{"compound": "hexagonal CsVBr3", "space_group": "P63/mmc, No. 194", "system": "ferromagnetically ordered", "method": "PBE0", "theoretical bandgap [eV]": 3.80}
{"compound": "Ge3Sn", "space_group": "P21/m", "system": "+1.6% biaxial strain in the (001) plane", "method": "r²SCAN", "theoretical bandgap [eV]": 0.00}
{"compound": "monoclinic Co2AgAl3", "space_group": "Cm, No. 8", "system": "pressurized to 1.5 GPa", "method": "WC", "theoretical bandgap [eV]": 0.00}
{"compound": "orthorhombic IrAl3", "space_group": "Pmm2, No. 25", "method": "BLYP", "theoretical bandgap [eV]": 0.00}
{"compound": "monoclinic Sn6PbSi3", "space_group": "Cm, No. 8", "system": "-4.5% strain applied along the [100] axis", "method": "r²SCAN+D3(BJ)", "theoretical bandgap [eV]": 0.00}
{"compound": "trigonal ordered Ga0.5Sc0.5N", "space_group": "P3m1, No. 156", "method": "GW (G₀W₀@PBE)", "theoretical bandgap [eV]": 3.10}
{"compound": "Sb2Se3", "space_group": "Pnma", "system": "+1.5% biaxial strain in the (100) plane", "lab value": "unstrained Sb2Se3 (Pnma): band gap = 1.18 eV (298 K)", "method": "HSE06@PBE", "theoretical bandgap [eV]": 1.26}
{"compound": "orthorhombic HgZn3Se2Te2", "space_group": "Pmm2, No. 25", "system": "(001) plane strained biaxially by -1%", "method": "HSE06@PBE", "theoretical bandgap [eV]": 1.08}
{"compound": "orthorhombic BC2N", "space_group": "P2221, No. 17", "lab value": "BC2N (phase not stated): band gap = 2.0 eV", "method": "HSE06@PBE", "theoretical bandgap [eV]": 3.39}
{"compound": "cubic BaSnO3", "space_group": "Pm-3m", "lab value": "band gap = 2.99 eV (cubic perovskite, single crystal, 300 K, optical absorption)", "method": "PBEsol", "theoretical bandgap [eV]": 0.28}
{"compound": "PbCl2", "system": "two-dimensional (2D) nanosheet", "method": "PBEsol", "theoretical bandgap [eV]": 2.96}
{"compound": "tetragonal CoNiIn2", "space_group": "P4/mmm, No. 123", "system": "(100) plane strained biaxially by +2%", "method": "PBE", "theoretical bandgap [eV]": 0.00}
{"compound": "B20 PtAl", "space_group": "P213, No. 198", "lab value": "band gap = 0 eV (a metal, no gap)", "method": "r²SCAN+SOC", "theoretical bandgap [eV]": 0.00}
{"compound": "hexagonal W6AlSiC4", "space_group": "P-6m2, No. 187", "system": "+1% strain applied along the [1-100] axis", "method": "r²SCAN", "theoretical bandgap [eV]": 0.00}
{"compound": "rhombohedral BiAlO3", "space_group": "R-3c, No. 167", "system": "pressurized to 2.5 GPa", "method": "HSEsol", "theoretical bandgap [eV]": 3.52}
{"compound": "orthorhombic GaAlO3", "space_group": "Pmn21, No. 31", "system": "(001) plane strained biaxially by +1%", "lab value": "GaAlO3 (alloy, R-3c): band gap = 6.45 eV (film, XPS energy-loss onset)", "method": "HSE06@PBE", "theoretical bandgap [eV]": 4.31}
{"compound": "ZnSnO3", "space_group": "R32", "system": "+2% biaxial strain in the (0001) plane", "lab value": "ZnSnO3 (phase not stated): band gap = 3.5 eV (1e+20 carriers per cm³)", "method": "PBEsol+D3", "theoretical bandgap [eV]": 0.82}
{"compound": "orthorhombic KLaTi2O6", "space_group": "Amm2, No. 38", "method": "HSE06", "theoretical bandgap [eV]": 3.52}
{"compound": "trigonal HfSiC2", "space_group": "P3m1, No. 156", "method": "HSE06", "theoretical bandgap [eV]": 1.93}
{"compound": "4H-SiC", "space_group": "P63mc", "system": "+1.5% biaxial strain in the (0001) plane", "lab value": "unstrained SiC (4H, P63mc): band gap = 3.26 eV (300 K)", "method": "LDA", "theoretical bandgap [eV]": 2.21}
{"compound": "tetragonal CaHBr", "space_group": "P4/nmm, No. 129", "system": "(001) plane strained biaxially by +2%", "method": "PBEsol", "theoretical bandgap [eV]": 3.60}
{"compound": "cubic perovskite CsCaF3", "space_group": "Pm-3m, No. 221", "method": "GW (G₀W₀@PBE)", "theoretical bandgap [eV]": 10.17}
{"compound": "orthorhombic InNa3S2", "space_group": "Pmmm, No. 47", "method": "r²SCAN", "theoretical bandgap [eV]": 0.00}
{"compound": "trigonal TiSSe", "space_group": "P3m1, No. 156", "system": "at the lattice parameters of HfSSe", "method": "HSE06", "theoretical bandgap [eV]": 0.87}
{"compound": "trigonal WMoSeTe3", "space_group": "P3m1, No. 156", "system": "(0001) plane strained biaxially by +2.4%", "method": "PBE0@PBE", "theoretical bandgap [eV]": 1.39}
{"compound": "orthorhombic HgSnSTe", "space_group": "Amm2, No. 38", "method": "HSE06", "theoretical bandgap [eV]": 0.00}
{"compound": "trigonal ordered TiS1.5Se0.5", "space_group": "P-3m1, No. 164", "method": "LDA", "theoretical bandgap [eV]": 0.00}
{"compound": "NbMo", "space_group": "Cmmm", "system": "at 16 GPa", "method": "r²SCAN", "theoretical bandgap [eV]": 0.00}
{"compound": "cubic perovskite PbHfO3", "lab value": "PbHfO3 (perovskite, Pbam): band gap = 3.4 eV (optical measurement)", "method": "HSEsol", "theoretical bandgap [eV]": 3.45}
{"compound": "monoclinic ordered Ge0.3Si0.7", "space_group": "Cm, No. 8", "system": "-2.4% strain applied along the [010] axis", "lab value": "Ge0.3Si0.7 (alloy, amorphous): optical gap = 1.5 eV (film, hydrogenated (a-Si1-xGex:H))", "method": "HSE06@PBE", "theoretical bandgap [eV]": 0.75}
{"compound": "tetragonal Mg2ZnO3", "space_group": "I4/mmm, No. 139", "system": "+0.8% strain applied along the [100] axis", "method": "PBE0@PBE", "theoretical bandgap [eV]": 5.04}
{"compound": "CrNbN2", "space_group": "P-6m2", "system": "no spin", "method": "PW91", "theoretical bandgap [eV]": 0.00}